[MACE-MPA-0 (machine-learned potential)] Zn2NiIr2OsTa2 [No. 21], at a pressure of 15 GPa: mean atomic volume = 13.9 Å^3/atom
[DFT-PBEsol] MnHgNa2Cl6 [No. 146], (0001)-layered antiferromagnetic order: mean atomic volume = 23.5 Å^3/atom
[MACE-MPA-0 (machine-learned potential)] AlBSb2 [No. 160], +2.25% biaxial strain parallel to (10-10): mean atomic volume = 24.4 Å^3/atom
[DFT (r2SCAN)] CrNb15 [No. 65]: mean atomic volume = 17.6 Å^3/atom
[PET-OMat-S (machine-learned potential)] CdNi7 [No. 225]: mean atomic volume = 11.8 Å^3/atom
[PET-OMAD-S (machine-learned potential)] Al4InAsSb4 [No. 44]: mean atomic volume = 28.8 Å^3/atom
[DFT (r2SCAN)] Pb3Sr4O10 [No. 139]: mean atomic volume = 15.6 Å^3/atom
[BEEF-vdW] Ni4ZrHf2Ge2Si2 [No. 71]: mean atomic volume = 14.7 Å^3/atom
[rev-vdW-DF2] rhombohedral CrCl3 [R-3]: mean atomic volume = 21.8 Å^3/atom; vs measured: CrCl3 (P3212): volume = 22.60 Å³/atom (diffraction)
[r²SCAN+D3(BJ)] As5P3 [No. 1], P1 site ordering, fraction of unlike pairs = 58%: mean atomic volume = 21.9 Å^3/atom
[SevenNet-l3i5 (machine-learned potential)] Pt2YP2 [No. 129]: mean atomic volume = 17.2 Å^3/atom
[rVV10] C6Br6 [No. 14]: mean atomic volume = 21.4 Å^3/atom
[DFT-PBEsol] TaZr3C2 [No. 12]: mean atomic volume = 15.9 Å^3/atom
[LAK] NbAs [No. 109], uniaxial strain ε = -2.25% along [110]: mean atomic volume = 17.9 Å^3/atom; vs measured: unstrained NbAs (I41md): volume = 17.39 Å³/atom (diffraction)
[r²SCAN+SOC] CsRbCu2F6 [I422], at 4 GPa: mean atomic volume = 13.9 Å^3/atom
[EAM (force field)] AlFe2Ti [No. 123], -2.25% biaxial strain parallel to (100): mean atomic volume = 13.8 Å^3/atom
[SevenNet-0+D3(BJ) (machine-learned potential)] MoW3S8 [No. 44]: mean atomic volume = 17.3 Å^3/atom
[PET-OMat-S (machine-learned potential)] Co3GeTe4 [I-42m]: mean atomic volume = 25.3 Å^3/atom
[DFT (r2SCAN)] SnTa2Se4 [No. 44]: mean atomic volume = 24.0 Å^3/atom
[PET-OMat-S (machine-learned potential)] Au5NiBi [P4/mmm]: mean atomic volume = 19.8 Å^3/atom
[r²SCAN-L] Pt2Ge3 [No. 194]: mean atomic volume = 18.2 Å^3/atom
[MACE-MPA-0 (machine-learned potential)] Mo4Ta2C3 [No. 12], -1.6% biaxial strain parallel to (001): mean atomic volume = 12.7 Å^3/atom
[DFT-PBEsol] monoclinic WNb12O33, +1% biaxial strain parallel to (100): mean atomic volume = 13.9 Å^3/atom
[DFT-PBEsol] NbYPb2O6 [No. 12]: mean atomic volume = 14.1 Å^3/atom